First-principles data

r²SCAN gives triclinic CaCdVO₃Te (space group P1) a magnetic moment per atom of 0.00 μB/atom. r2SCAN+rVV10 gives orthorhombic V₃Tc₂MnRu₂ (space group Fmmm) a highest magnetic moment on any atom of 3.33 Bohr magnetons, a saturation magnetic polarisation J_s of 0.39 T, a magnitude of the spin polarisation P at the Fermi energy of 37 % and a min(E_non-FM) − E_FM of 144.4 meV per magnetic atom. r²SCAN gives orthorhombic K₄CdO₃ (space group Imm2) a r2SCAN high-frequency relative permittivity of 3.27. r²SCAN gives tetragonal Ag₂CdGeO₄ (space group I4̄) a formation energy of -1.03 eV atom⁻¹. an optimally tuned hybrid with spin-orbit coupling predicts that trigonal K₂LiSb₃O₉ (space group P3̄) has a calculated electronic band gap of 5.85 eV. r2SCAN+U predicts that monoclinic AgCuRhTiO₄ (space group Cm) has a formation energy of -1.58 eV atom⁻¹. HSE gives trigonal Si₂O₃I₂ (space group P321) a calculated electronic band gap of 5.13 eV. r²SCAN gives monoclinic Hf₂Ag₃B₃ (space group C2/c) a volume per atom of 13.6 A^3/atom. HSE predicts that hexagonal WRe₆C₃N (space group P6₃mc) has a calculated electronic band gap of 0.00 eV. r²SCAN gives cubic HfPtAl (space group F4̄3m) a density ρ of 11.21 g/cm3, an energy relative to competing phases of 165 meV/atom, an E_coh of 6.16 eV atom⁻¹ and a D(E_F) of 1.12 per eV per atom. r²SCAN gives trigonal AuGeNbO₅ (space group P3) a volume per atom of 11.9 A^3/atom. r²SCAN gives IrGe (space group P63/mmc) a volume per atom of 16.2 A^3/atom. Experiment gives IrGe (Pnma) a volume of 15.37 Å³/atom (diffraction).